DFT results

Task: estimate the r2SCAN + SOC result for holes in InAlF4 [C2/c].
Answer: highest power factor over relaxation time (300 K) 9.7 ×10¹⁰ W/(m K² s), highest power factor over relaxation time (600 K) 18 ×10¹⁰ W/(m K² s) and highest power factor over relaxation time (900 K) 25 ×10¹⁰ W/(m K² s)

Task: estimate the r2SCAN result for O8Te3Ti [#206].
Answer: volume 14.1 Å³ per atom
In the lab, O8Te3Ti (Ia-3) shows a volume of 13.73 Å³/atom (diffraction).

Task: estimate the r2SCAN result for Ga2O3 [#194] (T = 300 K).
Answer: cubic forces at classical thermal displacements percent of harmonic 14, four phonon percent of heat carrying phonons scattering 6 and tunnelling percent of conductivity 9

Task: estimate the r2SCAN+rVV10 result for Ba2InGaS5 [Cmc21].
Answer: highest phonon frequency 393 cm-1, highest longitudinal phonon frequency at gamma 393 cm-1, mean phonon frequency 174 cm-1, Debye temperature of the mean phonon frequency 334 K, widest phonon gap 28 cm-1 and zero point energy 32.4 meV/atom

Q: What does r2SCAN + SOC give for valence-band holes in F7Rb3Ti [#127] (remark: The holes are so heavy that they may hop rather than move in bands, which the calculation assumes)?
A: The Seebeck coefficient at 300 K (doping 1e+18 per cm³) is 827 μV/K, the Seebeck coefficient at 300 K (doping 1e+19 per cm³) is 628 μV/K, the Seebeck coefficient at 300 K (doping 1e+20 per cm³) is 430 μV/K and the Seebeck coefficient at 300 K (doping 1e+21 per cm³) is 230 μV/K.

Task: estimate the HSE06 + SOC result for holes in Mg2(PO4)Cl [Pna21] (remark: The holes are so heavy that they may hop rather than move in bands, which the calculation assumes).
Answer: Seebeck coefficient at 600 K (doping 1e+18 per cm³) 877 μV/K, Seebeck coefficient at 600 K (doping 1e+19 per cm³) 678 μV/K, Seebeck coefficient at 600 K (doping 1e+20 per cm³) 480 μV/K and Seebeck coefficient at 600 K (doping 1e+21 per cm³) 282 μV/K

Q: What does r2SCAN give for HfAuAl [F-43m] (remark: without LO-TO splitting)?
A: The top optical phonon is 259 cm⁻¹.

Q: What does r2SCAN give for O8Pb2TeU [#14] (T = 600 K)?
A: The lattice thermal conductivity (a) is 1.3 W/(m K), the lattice thermal conductivity (b) is 1.4 W/(m K) and the lattice thermal conductivity (c) is 1.3 W/(m K).

Q: What does r2SCAN+U and HSE06 give for Mg4O9W2 [#15]?
A: The highest polar longitudinal frequency is 859 cm-1.

Task: estimate the PBEsol + SOC result for Ni3Sn4 [#166].
Answer: plasma energy (a) 6.8 eV and plasma energy (c) 4.4 eV

Q: What does r2SCAN give for Ni21InB20 [Pm-3m]?
A: The mean phonon frequency (Ni) is 197 cm-1, the mean phonon frequency (In) is 78 cm-1 and the mean phonon frequency (B) is 593 cm-1.

Task: estimate the r2SCAN result for Nd2O6W [#19] (T = 300 K).
Answer: lattice thermal conductivity (a) 2.9 W/(m K), lattice thermal conductivity (b) 3.0 W/(m K) and lattice thermal conductivity (c) 3.0 W/(m K)

Task: estimate the r2SCAN + SOC result for valence-band holes in orthorhombic SSn [#62] (remark: The undoped crystal's own electrons and holes change the coefficient by 10 μV/K or more up to 10¹⁸ per cm³ at 600 K and up to 10¹⁹ at 900 K, and the second set's often at heavier doping and lower temperature too. Those values hang on the gap, and on giving electrons and holes the same relaxation time. r2SCAN usually makes a gap too narrow. HSE06 gives these bands a gap of 0.66 eV).
Answer: Seebeck coefficient at 900 K (doping 1e+18 per cm³) 57 μV/K, Seebeck coefficient at 900 K (doping 1e+19 per cm³) 325 μV/K, Seebeck coefficient at 900 K (doping 1e+20 per cm³) 191 μV/K and Seebeck coefficient at 900 K (doping 1e+21 per cm³) 64 μV/K

Q: What does r2SCAN + SOC give for free carriers (electrons) in Ba2Ca2P2Se [#139] (remark: The undoped crystal's own electrons and holes change the coefficient by 10 μV/K or more up to 10¹⁹ per cm³ at 900 K, and the second set's often at heavier doping and lower temperature too. Those values hang on the gap, and on giving electrons and holes the same relaxation time. r2SCAN usually makes a gap too narrow. HSE06 gives these bands a gap of 1.00 eV)?
A: The Seebeck coefficient at 900 K (doping 1e+18 per cm³) is -257 μV/K, the Seebeck coefficient at 900 K (doping 1e+19 per cm³) is -340 μV/K and the Seebeck coefficient at 900 K (doping 1e+20 per cm³) is -175 μV/K.

Q: What does r2SCAN+rVV10 give for GeKS4Y [#4] (T = 300 K)?
A: The frequency below which heat is carried (50%) is 37 cm-1 and the frequency below which heat is carried (90%) is 131 cm-1.

Q: What does HSE06 + SOC give for Nb2O3 [#15]?
A: The undoped carriers of each sign (300 K) is 7.7e+20 per cm³, the undoped carriers of each sign (600 K) is 8.3e+20 per cm³ and the undoped carriers of each sign (900 K) is 9.4e+20 per cm³.

Q: What does r2SCAN give for D019 Co3Mo (T = 600 K)?
A: The cubic forces at classical thermal displacements percent of harmonic is 18, the four phonon percent of heat carrying phonons scattering is 17 and the tunnelling percent of conductivity is 3.

Q: What does r2SCAN give for La2O5Se2Zr2 [#139]?
A: The mean on site force constant (La) is 159 N/m, the mean on site force constant (Zr) is 357 N/m, the mean on site force constant (O) is 168 N/m and the mean on site force constant (Se) is 106 N/m.

Q: What does r2SCAN give for Aurivillius-phase Bi2CaO9Ta2 [#36] (remark: signs depend on the cell's orientation)?
A: The ions' part of the Pockels coefficient (r33) is 10.6 pm/V, the ions' part of the Pockels coefficient (r23) is 10.8 pm/V, the ions' part of the Pockels coefficient (r42) is 9.93 pm/V, the ions' part of the Pockels coefficient (r51) is -2.70 pm/V and the ions' part of the Pockels coefficient (r13) is 1.29 pm/V.

Task: estimate the r2SCAN result for H4MgSr [#36].
Answer: largest shear thickness coupling k2 9.8 %, largest clamped film e31f 0.72 C/m² and largest harvesting figure 5.1 GPa

Task: estimate the r2SCAN + SOC result for valence-band holes in trirutile-type Al2O6Te.
Answer: Seebeck coefficient at 300 K (doping 1e+18 per cm³) 532 μV/K, Seebeck coefficient at 300 K (doping 1e+19 per cm³) 335 μV/K, Seebeck coefficient at 300 K (doping 1e+20 per cm³) 154 μV/K and Seebeck coefficient at 300 K (doping 1e+21 per cm³) 40 μV/K

Task: estimate the r2SCAN+rVV10 result for MgHgSn2As4 [I-4] (remark: may be too low, without LO-TO splitting).
Answer: highest phonon frequency 296 cm-1

Task: estimate the r2SCAN + SOC result for Cu3O19Ta7 [#176] (remark: The undoped crystal's own electrons and holes change the coefficient by 10 μV/K or more up to 10¹⁸ per cm³ at 900 K, and the second set's often at heavier doping and lower temperature too. Those values hang on the gap, and on giving electrons and holes the same relaxation time. r2SCAN usually makes a gap too narrow. In the DFT code and without spin-orbit coupling, HSE06 gives these bands a gap of 2.45 eV).
Answer: undoped Seebeck coefficient (900 K) -626 μV/K

Q: What does r2SCAN+rVV10 give for CuMnSe4SnZn [#82]?
A: The vibrational free energy (50 K) is 23 meV/atom, the vibrational free energy (100 K) is 17 meV/atom, the vibrational free energy (200 K) is -9 meV/atom, the vibrational free energy (298 K) is -46 meV/atom, the vibrational free energy (600 K) is -203 meV/atom and the vibrational free energy (1000 K) is -472 meV/atom.